First-principles data

Q: What does LDA give for AlTaO4 in Cmmm?
A: The atomic volume is 10 Å³/atom.
Experiment gives AlTaO4 (C2/m) a volume of 11.73 Å³/atom (diffraction).

Q: What does HSE06 give for TaFeIrAl in F-43m?
A: The atomic volume is 14 Å³/atom.

Q: What does r2SCAN give for AgIn2AsS2 in I-4m2 (at 1 GPa)?
A: The calculated Eg is 0.3 eV.

Task: estimate the HSE06 result for TiAlNb2O8 in C222 (remark: doubtful: the run may have ended in a false, metastable or unconverged electronic or spin state).
Answer: average DOS within approximately ±0.4 eV of the Fermi level 0.239 states/eV per atom, Γ-point frequency of the computational cell's topmost phonon branch 778.2 cm⁻¹ and TiNbO4–AlNbO4 mixing energy (I-4m2 endmembers as reference) 5.141 meV atom⁻¹

Task: estimate the r2SCAN+D3(BJ)-ATM result for Ag2NaTa3O9 in P-3m1.
Answer: lowest zone-center optical phonon frequency (negative if imaginary) -64.22 cm⁻¹, orientationally averaged electronic relative permittivity εr,∞ 5.379, directionally averaged long-wavelength refractive index 2.319 and Δn (ne − no) -0.009

Q: What does TM give for Ge5S2Se2Te in R3m?
A: The calculated Eg is 0.2 eV.

Q: What does SCAN give for Ga2NAs in R3m (at 6 GPa)?
A: The average DOS within approximately ±0.2 eV of the Fermi level is 0.106 states/eV per atom.

Q: What does PBEsol give for RbAgS in P4/nmm?
A: The atomic volume is 24 Å³/atom.

Task: estimate the optB88-vdW result for AgCuCo2O4 in P-6m2.
Answer: directional harmonic mean hole mass ⟨1/mh*⟩⁻¹ 4.667 m_0

Task: estimate the r2SCAN result for BaSrSc4S4Se4 in C222.
Answer: ρ 3.455 g cm⁻³, avg. NN distance rNN 2.601 angstrom, lattice constant a 6.814 angstrom, b-axis lattice constant 11.00 angstrom, c-axis lattice parameter 10.88 angstrom and mean Ba–neighbor distance (8 nearest neighbors) 3.333 angstrom

Q: What does DD-RSH-CAM give for Al4CO4 in Cmc2_1?
A: The calculated Eg is 6.7 eV.

Q: What does r2SCAN give for Na4HCl2Br in P2/m?
A: The atomic volume is 22 Å³/atom.

Task: estimate the vdW-DF-cx result for ordered GaAs0.25Sb0.75 in P3m1.
Answer: calculated Eg 0.0 eV
Experiment gives GaAs0.25Sb0.75 (alloy, F-43m) a band gap of 0.68 eV (polycrystal, 300 K, optical).

Q: What does HSE06 give for CuHg2AlSeS3 in Cm?
A: The calculated Eg is 1.3 eV.

Task: estimate the PBEsol result for WRuNi2 in I-4m2.
Answer: average DOS within approximately ±0.2 eV of the Fermi level 0.888 states/eV per atom, Fermi-surface average of vF 2.792 10⁵ m/s, Hill-averaged shear modulus GH 118.3 GPa, modulus of elasticity (Hill average) 312.9 GPa, C11 373.1 GPa and C12 252.0 GPa

Q: What does PET-OMat-S (machine-learned potential) give for NaScSSe in P3m1 (remark: doubtful: the cell is unstable against strain in DFT)?
A: The C11 is 82.12 GPa, the C12 is 26.03 GPa, the C13 is 26.39 GPa, the C33 is 87.86 GPa and the C44 is -7.52 GPa.

Q: What does r2SCAN give for Hg6S2TeSe3 in P1?
A: The ρ is 7.728 g cm⁻³, the avg. NN distance rNN is 2.617 angstrom, the lattice constant a is 7.534 angstrom, the b-axis lattice constant is 7.536 angstrom, the c-axis lattice parameter is 7.551 angstrom and the mean Se–neighbor distance (4 nearest neighbors) is 2.685 angstrom.

Task: estimate the HSE06 result for TaSiSb in P4/nmm.
Answer: average DOS within approximately ±0.2 eV of the Fermi level 0.156 states/eV per atom

Task: estimate the PBEsol result for Hf4C3N in P4/mmm.
Answer: bulk resistivity at room temperature 14 μΩ cm

Task: estimate the HSE06 result for In3Ga4SbAs6 in Cm.
Answer: calculated lowest direct bandgap 0.329 eV and directional harmonic mean hole mass ⟨1/mh*⟩⁻¹ 0.081 m_0

Q: What does TM give for PtPbSeTe in Amm2?
A: The average DOS within approximately ±0.4 eV of the Fermi level is 0.538 states/eV per atom.

Q: What does HSE06 give for ScNb2Zn6 in P6/mmm?
A: The calculated Eg is 0.0 eV.

Task: estimate the r2SCAN+D3(BJ) result for CSe2 in R-3c.
Answer: ρ 3.195 g cm⁻³, avg. NN distance rNN 1.691 angstrom, lattice constant a 12.43 angstrom, c-axis lattice parameter 15.85 angstrom and mean first-shell distance ⟨R⟩ for the Se site 1.691 angstrom

Q: What does rMS-RPBEl give for Ta3Mo2 in R-3m?
A: The atomic volume is 17 Å³/atom.